DFT results

r2SCAN+SOC run on BiYLaTe in R3m, neutral Bi_Y, calculated in a cell of 52 atoms finished: density of states within about 0.4 eV of the Fermi level = 0.444 states/eV per atom
r2SCAN+SOC run on Ru3NbTaTi in P4mm finished: density of states within about 0.4 eV of the Fermi level = 0.679 states/eV per atom
PBEsol run on manganese(IV) oxide in Pnnm finished: density of states within about 0.4 eV of the Fermi level = 0.271 states/eV per atom, largest spin moment on one atom = 2.254 μB [measured: MnO2 (P42/mnm): ordered moment 2.34 μB (for Mn)]
vdW-DF3-opt1 run on Nb2Ir9Rh in P4/mmm, Au substituting for Ir (site 2 of 4), 11.1% Au finished: density of states within about 0.4 eV of the Fermi level = 0.868 states/eV per atom
PBEsol run on CsCl-type CoSi in Pm-3m finished: density of states within about 0.4 eV of the Fermi level = 0.687 states/eV per atom, spin polarisation near the Fermi level = -36.00 %, largest spin moment on one atom = 0.494 μB
r2SCAN+SOC run on Ba2AuZn3 in Fmmm, Ga substituting for Au, 1 in 4 finished: density of states within about 0.4 eV of the Fermi level = 0.675 states/eV per atom
MS-PBEl run on palladium ditelluride in P-3m1, Ga_Pd, 1 in every 9 substituted finished: density of states within about 0.4 eV of the Fermi level = 0.462 states/eV per atom
HSE06 run on metallic rhodium in Fm-3m, vanadium on a lattice site, with 6.25% vanadium finished: density of states within about 0.4 eV of the Fermi level = 0.893 states/eV per atom
AM05 run on Ni3Mo in P63/mmc finished: density of states within about 0.4 eV of the Fermi level = 1.089 states/eV per atom
SCAN+rVV10 run on Ba3ScHf2O9 in P-3m1 finished: density of states within about 0.4 eV of the Fermi level = 0.590 states/eV per atom
r2SCAN+SOC run on Ca2Ir4Ga3Al in P-4m2 finished: density of states within about 0.4 eV of the Fermi level = 0.396 states/eV per atom
r2SCAN-L run on Ti4Co7Ge6 in Im-3m finished: density of states within about 0.4 eV of the Fermi level = 0.785 states/eV per atom